DFT results

ordered Al$_{0.75}$Ga$_{0.25}$O in C2, no. 5, -1% biaxial strain in the (001) plane; DFT (r2SCAN); volume per atom 12.5 Å³/atom
La2Fe2Al2C in C2/m; MACE-MPA-0 (machine-learned potential) (remark: doubtful: it relaxed to a cell whose proportions differ from the given one's by over 8%); volume per atom 18.5 Å³/atom
Au$_2$NaK$_3$As$_2$ in Pm, no. 6, at 4 GPa; PET-OMAD-S (machine-learned potential); volume per atom 23.9 Å³/atom
NiCO$_3$ in R-3c, no. 167, +2% uniaxial strain along [1-100]; DFT (r2SCAN) (remark: not the ground state); volume per atom 9.0 Å³/atom [experiment: unstrained NiCO3 (R-3c): volume 9.05 Å³/atom (diffraction)]
PtPdGe in P6$_3$mc, no. 186, +2.4% biaxial strain in the (0001) plane; MACE-MPA-0 (machine-learned potential); volume per atom 16.4 Å³/atom
W$_6$Si$_3$C$_2$N in P2, no. 3; hybrid DFT (HSE06); volume per atom 12.9 Å³/atom
SnMg$_4$SiO$_8$ in P3m1, no. 156; DFT (r2SCAN); volume per atom 11.2 Å³/atom
Al$_4$Ti in I4/m, no. 87; DFT-PBEsol; volume per atom 15.9 Å³/atom
AgSr$_5$ in P4/mmm, no. 123; hybrid DFT (HSE06); volume per atom 47.7 Å³/atom
Ag3BiO4 in P-43m; DFT (r2SCAN); volume per atom 17.3 Å³/atom
In$_2$Sr$_4$P in I4$_1$/amd, no. 141; DFT (r2SCAN); volume per atom 37.5 Å³/atom
FeRuSrO$_6$ in P-31c, no. 163, -4.5% biaxial strain in the (0001) plane; DFT-PBEsol (remark: doubtful); volume per atom 12.3 Å³/atom
ordered Sb$_2$S$_{0.5}$Se$_{2.5}$ in C2/m, no. 12; PET-OMAD-S (machine-learned potential); volume per atom 27.2 Å³/atom
Cd$_3$MgSe$_3$Te in Pmm2, no. 25, +1% biaxial strain in the (001) plane; SOGGA; volume per atom 23.1 Å³/atom
C$_2$H$_4$N$_2$S$_2$ in P2$_1$/c, no. 14; HSE06+D3(BJ); volume per atom 12.2 Å³/atom
InLuSr$_2$Te$_4$ in P2/m, no. 10, at 2 GPa; PET-MAD-S 1.6 (machine-learned potential); volume per atom 32.7 Å³/atom
Al$_4$NiLa$_2$Ge$_2$ in I4/mmm, no. 139, +2.4% biaxial strain in the (100) plane; PET-OMat-S (machine-learned potential); volume per atom 21.2 Å³/atom
IrCu3 in C2/m; DFT-PBEsol; volume per atom 12.3 Å³/atom
Y$_4$Si$_2$SeS in R3m, no. 160; SevenNet-0 (machine-learned potential); volume per atom 24.2 Å³/atom
HfSiGe$_2$O$_8$ in C2/m, no. 12; MACE-MPA-0 (machine-learned potential); volume per atom 9.9 Å³/atom
InPt$_2$Pd$_4$La$_2$ in C2/m, no. 12; DFT (r2SCAN); volume per atom 20.0 Å³/atom
AuAgCs$_2$S$_2$ in P-6m2, no. 187, P-6m2 order with 0% unlike pairs; PET-MAD-S 1.6 (machine-learned potential); volume per atom 29.2 Å³/atom
ZnNi$_2$RuSc$_4$ in R-3m, no. 166; DFT (r2SCAN); volume per atom 16.5 Å³/atom
SbH$_4$Br in P4/nmm, no. 129; DFT (LDA); volume per atom 13.6 Å³/atom